Within HSE06+D3, sinoite (Si2ON2) is found to have a C33 of 331 GPa, a C44 of 144 GPa and a C66 of 78.5 GPa.

perovskite BaZrS3 was studied in MS2, where its cell parameter a equals 7.132 Å, its lattice constant b equals 10.006 Å and its lattice constant c equals 7.009 Å. Experimentally, it has a = 7.056, b = 9.962, c = 6.996 Å (distorted perovskite (GdFeO3 type), single crystal, 100 K, Pnma setting, single-crystal X-ray diffraction, on the paper's own axes).

Within revPBE, L12 ScRh3 is found to have a cell parameter a of 3.947 Å. Experiment gives ScRh3 (Pm-3m) a = 3.903 Å (polycrystal).

calomel (HgCl) was studied in DFT (r2SCAN), where its cell parameter a equals 4.533 Å and its lattice constant c equals 11.009 Å. Experimentally, it has a = 4.46, c = 10.91 Å (HgCl type).